{"compound": "tetragonal MgZnF4", "space_group": "P-42_1m, tetragonal", "system": "(001) in-plane biaxial strain of +1%", "method": "DFT-LDA", "calculated band-gap energy [eV]": 4.39}
{"compound": "tetragonal Sr2HfSnO6", "space_group": "I4/m, tetragonal", "system": "under uniaxial strain of -2% in the [110] direction", "method": "DFT (PBE)", "elastic strain energy [meV per atom]": 4.354, "uniaxial stress (tension positive) [GPa]": -4.871}
{"compound": "rhombohedral In4AlNP4", "space_group": "R3m, rhombohedral", "method": "PBEsol+D3", "calculated band-gap energy [eV]": 0.00}
{"compound": "rhombohedral Ga2LuAlO6", "space_group": "R3, rhombohedral", "method": "RPBE", "calculated band-gap energy [eV]": 3.38}
{"compound": "monoclinic Fe4AsP", "space_group": "P2_1/m, monoclinic", "system": "ferromagnetic", "method": "DFT (PBE)", "density of states within about 0.4 eV of the Fermi energy [states/eV per atom]": 1.016, "spin polarization around the Fermi energy [%]": -50.05, "maximum site-projected spin moment [μB]": 2.373}
{"compound": "CuIn2GeO6", "space_group": "P-6m2", "method": "DFT-LDA", "V/N [A^3/atom]": 11.4}
{"compound": "orthorhombic Sn2BiTaO6", "space_group": "Pmm2, orthorhombic", "method": "hybrid DFT (HSE06)", "calculated lowest direct bandgap [eV]": 2.626}
{"compound": "orthorhombic perovskite BaTiO3", "system": "under uniaxial strain of +3% in the [100] direction", "method": "MACE-MPA-0 (machine-learned potential)", "elastic strain energy [meV per atom]": 6.000, "uniaxial stress (tension positive) [GPa]": 4.752}
{"compound": "thortveitite-type Mg2As2O7", "space_group": "C2/m", "expt.": "volume 11.77 Å³/atom (diffraction)", "method": "DFT (PBE)", "V/N [A^3/atom]": 12.3}
{"compound": "tetragonal Ag2Cu2PF", "space_group": "P4mm, tetragonal", "system": "under an applied pressure of 10 GPa", "method": "DFT (r2SCAN)", "V/N [A^3/atom]": 13.6}
{"compound": "trigonal PbTi2SiO8", "space_group": "P3m1, trigonal", "system": "under an applied pressure of 1 GPa", "method": "DFT (PBEsol)", "electron effective mass m* [m_0]": 0.79}
{"compound": "trigonal TiVCrN3", "space_group": "P3m1, trigonal", "method": "DFT (PBE)", "net spin moment [μB per atom]": 0.40}
{"compound": "trigonal In3BN4", "space_group": "P3m1, trigonal", "method": "LAK", "electron effective mass m* [m_0]": 0.08}
{"compound": "rhombohedral Zr2Si3C3Sn2", "space_group": "R3m, rhombohedral", "method": "DFT (PBEsol)", "density of states within about 0.2 eV of the Fermi energy [states/eV per atom]": 0.286}
{"compound": "CuAuZn2Ge2", "space_group": "R3m", "method": "optB88-vdW", "calculated band-gap energy [eV]": 0.00}
{"compound": "Hg2TeO3", "space_group": "Pma2", "method": "DFT-LDA", "calculated band-gap energy [eV]": 1.91}
{"compound": "tetragonal KSb2NbO6", "space_group": "P4mm, tetragonal", "method": "r2SCAN+rVV10", "remark": "doubtful: it includes the strain energy of another functional's geometry", "enthalpy of formation [eV per atom]": -1.81}
{"compound": "MnVC2", "space_group": "P-6m2", "method": "DFT (PBEsol)", "lowest zone-centre optic mode frequency (negative when imaginary) [cm-1]": 287.7}
{"compound": "orthorhombic KScTi2O6", "space_group": "Amm2, orthorhombic", "method": "PBE+U", "hole effective mass mh* harmonically averaged over directions [m_0]": 1.614}
{"compound": "wurtzite BeS", "space_group": "P6_3mc, hexagonal", "expt.": "BeS (ZnS type, F-43m): density 2.36 g/cm³", "method": "DFT (PBEsol)", "crystal density [g/cc]": 2.402, "⟨dNN⟩ [Å]": 2.095, "a [Å]": 3.414, "unit cell dimension c [Å]": 5.628, "mean S-site bond distance (CN = 4) [Å]": 2.097}
{"compound": "wurtzite SiGe", "space_group": "P6_3mc, hexagonal", "method": "DFT (PBEsol)", "relative total energy (I-4m2 phase taken as zero) [meV per atom]": -185.7}
{"compound": "hexagonal Y2SSe2", "space_group": "P-6m2, hexagonal", "system": "(0001) in-plane biaxial strain of +1%", "method": "HSE06@PBE", "calculated lowest direct bandgap [eV]": 2.601}
{"compound": "MgZn3O4", "space_group": "C2/m", "method": "SevenNet-l3i5 (machine-learned potential)", "enthalpy of formation [eV per atom]": -1.65}
{"compound": "trigonal Cr2MnSb3", "space_group": "P-3m1, trigonal", "method": "DFT (PBE)", "remark": "doubtful: it includes the strain energy of another functional's geometry", "enthalpy of formation [eV per atom]": 0.07}